Calculated properties

With MS2, we obtain for Ta2MoO8 in Cmm2 (+2.4% biaxial strain in the (100) plane) (remark: doubtful: the k-points may have missed a band edge, or a crossing of bands) a mean electron mass of 2.57 electron masses.

With DFT (r2SCAN), we obtain for orthorhombic Hf2FeSi in Pmmn, no. 59 a density of 10.80 g/cm³, a mean distance to the nearest neighbour of 2.568 Å, a lattice constant a of 3.562 Å, a lattice constant b of 3.824 Å, a lattice constant c of 9.956 Å and a shortest distance from Fe to another atom of 2.437 Å.

With rev-vdW-DF2, we obtain for monoclinic Ga2Se2S in Cm, no. 8 (at the lattice parameters of Sb2Se2S) a Poisson's ratio (Hill average) of 0.222.

Calculations on trigonal InAl5P2As4 in P3m1, no. 156 with DD-RSH-CAM yield a calculated smallest direct gap of 1.942 eV.

With r2SCAN+D3(BJ), we obtain for beta-O in R-3m (at 0.5 GPa) a largest spin moment on one atom of 0.833 μB.

Calculations on triclinic Li2HgSiSSe3 in P1, no. 1 (P1 chemical order, 50% hetero-pairs) with DFT (r2SCAN) yield a mean electron mass of 0.21 electron masses.

Calculations on trigonal Hf3Ti2Se9Te in P3m1, no. 156 (under 1.5 GPa) with DFT (LDA) yield a density of states within about 0.4 eV of the Fermi level of 0.295 states/eV per atom.

With hybrid DFT (HSE06), we obtain for monoclinic CrTi3P4 in P2/m, no. 10 (remark: not the ground state) a net moment of 0.45 μB per atom.

Calculations on Sn2CrTe2F2 in P-4m2 (+4.5% biaxial strain in the (001) plane, other dimensions held) with hybrid DFT (HSE06) (remark: not the ground state) yield a net moment of 0.00 μB per atom.

With DFT (r2SCAN), we obtain for orthorhombic BaAgAlGa2 in Imm2, no. 44 (at the lattice parameters of BaAgInGa2) a density of states within about 0.2 eV of the Fermi level of 0.405 states/eV per atom.

Calculations on orthorhombic ZrIrSi in Pnma, no. 62 (at the lattice parameters of NbIrSi) with DFT (r2SCAN) yield a density of states within about 0.4 eV of the Fermi level of 0.483 states/eV per atom, a shear modulus (Hill average) of 148.5 GPa, a Young's modulus (Hill average) of 382.4 GPa, a Poisson's ratio (Hill average) of 0.288, a longitudinal speed of sound in a polycrystal of 6.540 km/s and a transverse speed of sound in a polycrystal of 3.570 km/s.

With PBEsol+D3, we obtain for monoclinic In2Ga2Bi2AsSb in C2, no. 5 (remark: doubtful: it includes the strain energy of another functional's geometry) an energy of formation of -0.04 eV per atom.

Calculations on cubic Co3Si in Pm-3m, no. 221 (FM spin arrangement) with DFT (r2SCAN) yield a calculated band gap of 0.00 eV. In experiments on Co3Si (phase not stated), the band gap is 0 eV (metallic, no gap).

With DFT (PBEsol), we obtain for tetragonal Nb3Ru in P4/mmm, no. 123 a density of states within about 0.2 eV of the Fermi level of 0.545 states/eV per atom and a mean Fermi velocity of 5.559 10⁵ m/s.

With rSCAN, we obtain for hexagonal KSnAs in P63mc, no. 186 (at the lattice parameters of KSnSb) a calculated band gap of 0.37 eV. In experiments on unstrained KSnAs (P63mc), the optical gap is 0.65 eV (from a Tauc plot for an indirect gap, at an unstated temperature, by diffuse reflectance).

With DFT (PBEsol), we obtain for Sr3Ca3HfO8 in C2/m (+1% uniaxial strain along [001]) a mean electron mass of 0.67 electron masses.

Calculations on La2RhCuB2N2 in P-4m2 with HSE12 yield a bulk modulus of 153 GPa.

With DFT (r2SCAN), we obtain for tetragonal La4InSnGe4 in P4/m, no. 83 a density of 6.768 g/cm³, a mean distance to the nearest neighbour of 2.886 Å, a lattice constant a of 7.706 Å, a lattice constant c of 4.460 Å and a mean distance from the In site to its 4 nearest neighbours of 3.074 Å.

Calculations on monoclinic FeCo3Ni in P21/m, no. 11 (at the lattice parameters of FeCo3Pt) with r2SCAN+rVV10 yield a calculated band gap of 0.00 eV.

Calculations on tetragonal Ca4Zr3O10 in I4/mmm, no. 139 (under 6 GPa) with hybrid DFT (HSE06) yield a calculated smallest direct gap of 5.175 eV.

Calculations on rhombohedral MnCr2PbSe6 in R3, no. 146 with MACE-MPA-0 (machine-learned potential) (remark: without LO-TO splitting) yield a top optical phonon of 199 cm⁻¹.

With vdW-DF-cx, we obtain for iridium a calculated band gap of 0.00 eV. Experimentally, Ir (Fm-3m) has a band gap of 0 eV (fcc, a metal, no gap).

Calculations on triclinic C34H54Te2 in P-1, no. 2 with r2SCAN+D3(BJ) (remark: doubtful: the cell isn't fully relaxed) yield a mean electron mass of 3.42 electron masses.

Calculations on orthorhombic ordered AuTe0.5S0.5 in Cmc21, no. 36 with vdW-DF-cx (remark: doubtful: it includes the strain energy of another functional's geometry) yield an energy of formation of 0.08 eV per atom.

Calculations on cubic uranium dialuminide in Fd-3m, no. 227 (under uniaxial strain of +2.4% in the [001] direction) with hybrid DFT (HSE06) (remark: doubtful) yield an energy relative to the unstrained cell of 5.730 meV/atom and a uniaxial stress, positive in tension of 3.966 GPa.

With DFT (LDA), we obtain for Cs3H2F in Cmmm (remark: doubtful: it includes the strain energy of another functional's geometry) an energy of formation of -1.11 eV per atom.

Calculations on tetragonal Zn2SeO in P-4m2, no. 115 with hybrid DFT (HSE06) yield a volume of 16.6 Å³ per atom.

Calculations on tetragonal lithium aluminium oxide in I-42d, no. 122 with N12 yield a volume of 9.9 Å³ per atom. When LiAlO2 (P41212) is measured, the volume is 10.52 Å³/atom (diffraction).

Calculations on monoclinic MgGeIn2Ga2O8 in Cm, no. 8 with GAM yield a hole mass (harmonic mean over directions) of 1.998 m_e.

With EAM (force field), we obtain for Ti3Fe2Pd in P4/mmm a shear modulus (Hill average) of 38.72 GPa, a Young's modulus (Hill average) of 106.1 GPa, an elastic constant C11 of 165.4 GPa, an elastic constant C12 of 116.7 GPa, an elastic constant C13 of 131.8 GPa and an elastic constant C33 of 140.2 GPa.

With hybrid DFT (HSE06), we obtain for Cd2MgSe3 in Immm (on the lattice of Ca2MgSe3) a calculated smallest direct gap of 0.801 eV.

With MACE-MPA-0 (machine-learned potential), we obtain for monoclinic Ba4PtSI2 in P2/m, no. 10 a lowest optical phonon at the zone centre (negative if imaginary) of 40.44 cm⁻¹.